Q: What does PET-OMat-S (machine-learned potential) give for a neutral Hg-site vacancy in Hg2Rh [No. 123] (Rh-rich environment, 24 atoms per supercell)?
A: The formation energy E_f is 1.55 eV.

Task: estimate the rVV10 result for Sn3HfTe4 [No. 107].
Answer: E_f -0.17 eV per atom

Q: What does AM05 give for a Hf substitutional on In in InTi2N [No. 194] (25% Hf substitution)?
A: The DOS within ~0.4 eV of EF is 0.655 states/eV per atom.

Task: estimate the r²SCAN+D3(BJ) result for the (010) surface of SrYAgSTe2 [Cmcm] (7.1 Å film).
Answer: IP 4.00 eV

Task: estimate the DFT (r2SCAN) result for ZnNi4Sc5(110) [No. 123] (4.5 Å thick).
Answer: DOS within ~0.2 eV of EF 0.815 states/eV per atom

Q: What does TM give for an I substitutional on Te in ZnHgSTe [No. 186] (substituted fraction x = 1/8)?
A: The calculated gap between the highest occupied and lowest unoccupied levels is 0.000 eV.

Task: estimate the DFT (r2SCAN) result for a neutral Sr-site vacancy in Mg2SrN2 [No. 99] (vs. pure elements, 30 atoms/cell).
Answer: formation energy E_f 4.14 eV

Q: What does PET-OMat-S (machine-learned potential) give for Pd2CaSb(100) [No. 62] (11.3 Å thick)?
A: The surface energy σ is 0.91 J/m².

Task: estimate the r²SCAN+rVV10 result for the (100) surface of K3VO4 [I-42m] (13.9 Å film).
Answer: surface energy σ 0.40 J/m²

Q: What does optPBE-vdW give for In4PAsBi2 [Amm2]?
A: The bulk modulus is 38 GPa.

Q: What does optB88-vdW give for InAuTe2(100) [No. 4] (13.7 Å thick)?
A: The electron affinity (EA) is 4.85 eV.

Task: estimate the mBEEF result for AlPt2 [No. 62].
Answer: E_f -1.00 eV per atom
Measurements on AlPt2 (Pmma) find a formation enthalpy of -264 kJ/mol (quoted from the de Boer 1988 and Pretorius 1991 compilations).

Task: estimate the hybrid DFT (HSE06) result for Al2AuSc3(110) [No. 123] (7.2 Å thick).
Answer: calculated band gap Eg 0.00 eV

Q: What does DFT (r2SCAN) give for AlGa2N3(110) [No. 20] (8.5 Å thick)?
A: The surface energy σ is 3.69 J/m².

Task: estimate the DFT (r2SCAN) result for half-Heusler NiMnSb [F-43m].
Answer: lattice constant a 5.892 angstrom
Experimentally, it has a = 5.915 Å (MgAgAs type).

Task: estimate the HSEsol result for GaIr2YCa(010) [No. 44] (8.6 Å thick) (remark: doubtful).
Answer: workfunction 3.45 eV

Task: estimate the DFT (r2SCAN) result for the (010) surface of Li2NbO3 [C2/m] (8.8 Å film).
Answer: electron affinity (EA) 2.78 eV

Task: estimate the optB88-vdW result for a neutral Ca interstitial in Ca2Pt4AgGa3 [P-4m2] (40-atom cell, from the pure elements) (remark: doubtful: it includes the strain energy of another functional's geometry).
Answer: formation energy E_f 1.56 eV

Q: What does SevenNet-0 (machine-learned potential) give for a Re substitutional on Cu in Cu3Pt [No. 221] (substituted fraction x = 1/24)?
A: The substitution energy E_sub is 0.97 eV.

Task: estimate the DFT-PBEsol result for IrMnMoSi(110) [No. 216] (6.3 Å thick) (remark: doubtful).
Answer: calculated band gap Eg 0.00 eV

Q: What does DFT (r2SCAN) give for the (100) surface of Y2MnAsO8 [I-4m2] (7.1 Å film)?
A: The maximum spin magnetic moment on a single atom is 1.519 Bohr magnetons.

Q: What does PET-OMat-S (machine-learned potential) give for a neutral Al-on-Ni antisite defect in AlGa2Ni [No. 11] (vs. pure elements, 24 atoms/cell)?
A: The formation energy E_f is 1.89 eV.

Q: What does r²SCAN+SOC give for Nb2HfN [No. 129] (remark: doubtful: it includes the strain energy of another functional's geometry)?
A: The E_f is -0.90 eV per atom.

Q: What does DFT-PBEsol give for PdSr2O4 [No. 55]?
A: The calculated max. energy gap near EF is 0.544 eV and the calculated gap between the highest occupied and lowest unoccupied levels is 0.544 eV.

Q: What does DFT (r2SCAN) give for AlCoRh2(110) [No. 225] (6.3 Å thick)?
A: The surface energy σ is 1.96 J/m².

Q: What does hybrid DFT (HSE06) give for the (11-20) surface of Sc2PAs [R-3m] (3.8 Å film)?
A: The IP is 5.11 eV.

Task: estimate the DFT (r2SCAN) result for a S substitutional on O (site 5 of 5) in Li4TeO5 [No. 2] (substituted fraction x = 1/20).
Answer: calculated max. energy gap near EF 2.880 eV and calculated gap between the highest occupied and lowest unoccupied levels 2.880 eV

Q: What does r²SCAN+rVV10 give for Al3Cr2(001) [No. 213] (12.9 Å thick) (remark: doubtful: the cells may be in different spin or electronic states, so their differences needn't come from the stated change)?
A: The surface energy σ is 1.38 J/m².

Q: What does DFT-PBEsol give for Ca2HfIr3 [P63/mmc]?
A: The min. optical phonon freq. at Γ (imag. as negative) is 65.83 1/cm.

Q: What does hybrid DFT (HSE06) give for the (11-20) surface of Hf2CSb [R-3m] (8.5 Å film)?
A: The DOS within ~0.2 eV of EF is 0.335 states/eV per atom.

Q: What does DFT (r2SCAN) give for a Si substitutional on P (site 3 of 3) in Al4NP3 [No. 160] (substituted fraction x = 1/12)?
A: The substitution energy E_sub is 2.80 eV.

Task: estimate the WC result for Zn3Cd2Se5(11-20) [No. 160] (8.2 Å thick).
Answer: IP 5.84 eV